DFT results

Task: estimate the DFT (r2SCAN) result for Ga1 In3 P3 Sb1 [R3m, rhombohedral].
Answer: hole eff. mass (directional harmonic avg.) 0.119 m_0, Voigt–Reuss–Hill shear modulus 33.63 GPa, polycrystalline Young's modulus (Hill) 85.79 GPa, highest Gamma-point phonon wavenumber of the calculated cell 312.7 cm-1, mixing enthalpy with respect to P-43m In4SbP3 and P-43m Ga4SbP3 15.96 meV/atom and ν (Hill average) 0.276

Q: What does DFT-PBE give for a two-dimensional structure of B1 P1?
A: The highest Gamma-point phonon wavenumber of the calculated cell is 955.0 cm-1.

Task: estimate the DFT-PBEsol result for the (11-20) surface of Hf1 Sc1 Si1 [P63/mmc, hexagonal] (t_film = 9.3 Å).
Answer: surface formation energy 1.50 J/m²

Q: What does SevenNet-0 (machine-learned potential) give for N3 Sc2 Y1 [Immm, orthorhombic]?
A: The K0 is 199 GPa.

Q: What does PBE+rVV10L give for a Sb atom occupying a Mo lattice site in Mo1 Se4 W1 [P-1, triclinic] (sublattice concentration 1/4) (remark: doubtful: it includes the strain energy of another functional's geometry)?
A: The substitution energy is 4.68 eV.

Q: What does DFT-PBEsol give for Sc1 Te1 [P63/mmc, hexagonal]?
A: The N(E) within ~0.4 eV of EF is 0.579 states/eV per atom.

Task: estimate the DFT-PBEsol result for the (11-20) surface of Cd1 F1 P1 Zn1 [P-6m2, hexagonal] (t_film = 6.1 Å).
Answer: surface formation energy 0.51 J/m²

Task: estimate the PET-OMAD-S (machine-learned potential) result for the (0001) surface of Mo3InTe3 [P63/m] (4.6 Å film).
Answer: surface formation energy 0.87 J/m²

Task: estimate the DFT-PBE result for YNi5 [P6/mmm].
Answer: N(E) within ~0.4 eV of EF 1.119 states/eV per atom, spin polarization near the Fermi level -31.58 % and maximum spin magnetic moment on a single atom 0.381 μB

Q: What does DFT (r2SCAN) give for the (010) surface of Nb2WVO8 [Cmm2] (6.8 Å film) (remark: not the ground state)?
A: The spin polarization near the Fermi level is -91.69 % and the maximum spin magnetic moment on a single atom is 1.728 μB.

Q: What does DFT-PBE give for Co2 Fe3 Ti1 [Cmmm, orthorhombic] (remark: doubtful)?
A: The net magnetic moment μ is 1.55 μB/atom.

Task: estimate the MACE-MPA-0 (machine-learned potential) result for Eu substituting for Sr in SrHfP2 [R-3m] (1 in 7).
Answer: substitution energy -0.40 eV

Q: What does PW91 give for the (001) surface of FeSi-type RuSi [P213, cubic] (t_film = 21.3 Å) (remark: doubtful: it includes the strain energy of another functional's geometry)?
A: The surface formation energy is 2.03 J/m².

Task: estimate the DFT-PBE result for Hg1 Mg1 Te3 Zn1 [Imm2, orthorhombic] (remark: doubtful: it includes the strain energy of another functional's geometry).
Answer: formation enthalpy -0.49 eV/atom

Q: What does DFT (r2SCAN) give for an O atom occupying a N lattice site (site 2 of 3) in Hf1 N5 Ti4 [R-3m, rhombohedral] (dopant: O, 5%)?
A: The lattice parameter a is 3.045 Å, the lattice parameter c is 37.14 Å, the doped-site bond distance d_avg, averaged over the 6 nearest neighbours is 2.252 Å and the lattice volume change on a per-atom basis is 0.120 %.

Q: What does DFT (LDA) give for an Al atom occupying a Ni lattice site in B1 La1 N1 Ni1 [P4/nmm, tetragonal] (sublattice concentration 1/8)?
A: The substitution energy is 0.89 eV.

Task: estimate the DFT-PBE result for Ge3N4 [I-43d].
Answer: formation enthalpy 0.08 eV/atom
Experimentally, Ge3N4 (phase not stated) has a formation enthalpy of -15.1 kcal/mol (298 K).

Q: What does DFT (LDA) give for a Br atom occupying a S lattice site in S2 Sr1 [I4/mcm, tetragonal] (sublattice concentration 1/16) (remark: doubtful)?
A: The M_tot per cell is 0.264 μB and the maximum spin magnetic moment on a single atom is 0.162 μB.

Q: What does DFT-PBEsol give for HfSe [P-6m2]?
A: The mean atomic volume is 18.7 A^3/atom.

Task: estimate the DFT-PBE result for the (010) surface of Si1 Te6 Ti2 [C2/m, monoclinic] (t_film = 7.3 Å).
Answer: surface formation energy 0.30 J/m²

Task: estimate the rev-vdW-DF2 result for a neutral Te-on-Se antisite in Mo1 Se1 Te1 [P-6m2, hexagonal] (24-atom supercell).
Answer: mean outward relaxation of the nearest neighbours around the defect 0.049 Å and displacement d_max of the most displaced host atom 0.050 Å

Task: estimate the DFT-PBEsol result for the (010) surface of TiAl [C2/m] (10.2 Å film).
Answer: N(E) within ~0.2 eV of EF 0.749 states/eV per atom

Task: estimate the DFT-PBE result for the (11-20) surface of w-BN [P63mc] (10.2 Å film).
Answer: E_vac − E_CBM 2.67 eV
Experiment gives BN (cubic, F-43m) an electron affinity of -0.3 eV.

Q: What does HSE06@PBE give for the (110) surface of In1 P1 (t_film = 16.8 Å)?
A: The calculated band gap Eg is 1.45 eV.
As measured, bulk In1 P1 (cubic (-43m), F-43m) has a band gap of 1.35 eV.

Task: estimate the DFT-PBEsol result for a Zn atom occupying an In lattice site in Ga2 In1 N3 [P63mc, hexagonal] (sublattice concentration 1/6).
Answer: lattice parameter a 3.266 Å, lattice parameter c 16.18 Å, doped-site bond distance d_avg, averaged over the 4 nearest neighbours 1.991 Å and lattice volume change on a per-atom basis -1.746 %

Q: What does DFT (LDA) give for a neutral missing Ga atom in Ga1 In2 N3 [C2/m, monoclinic] (+2.25% biaxial strain in the (10-10) plane (cubic {211}), 24-atom supercell)?
A: The mean outward relaxation of the nearest neighbours around the defect is 0.163 Å and the displacement d_max of the most displaced host atom is 0.211 Å.

Q: What does DFT-PBE give for a neutral Ba vacancy in BaSrZrNbO6 [F-43m] (40-atom cell, from the pure elements) (remark: doubtful: it includes the strain energy of another functional's geometry)?
A: The ΔEf is 2.52 eV.

Task: estimate the DFT-PBE result for the (0001) surface of β-Si3N4 [P63/m, hexagonal] (t_film = 4.4 Å).
Answer: E_vac − E_CBM 4.59 eV
When Si3N4 (amorphous) is measured, the electron affinity is 2.1 eV.

Task: estimate the DFT-PBE result for the (111) surface of F2 Pb1 [Fm-3m, cubic] (t_film = 6.9 Å).
Answer: calculated minimum direct band gap 4.606 eV
Experiment gives bulk F2 Pb1 (cubic, Fm-3m) a band gap of 5.0 eV.

Task: estimate the HSEsol result for the (100) surface of stishovite (SiO2) [P42/mnm] (18.9 Å film).
Answer: calculated band gap Eg 6.47 eV
In experiments on bulk SiO2 (P42/mnm), the optical gap is 8.75 eV (single crystal, 290 K, optical absorption threshold).

Task: estimate the DFT-PBE result for monoclinic HfO2 [P21/c].
Answer: mean atomic volume 11.7 A^3/atom
When it is measured, the volume is 11.53 Å³/atom (diffraction).

Task: estimate the DFT-PBEsol result for C4 Nb1 Ti3 [Pm-3m, cubic].
Answer: θD from the mean sound velocity 893.1 K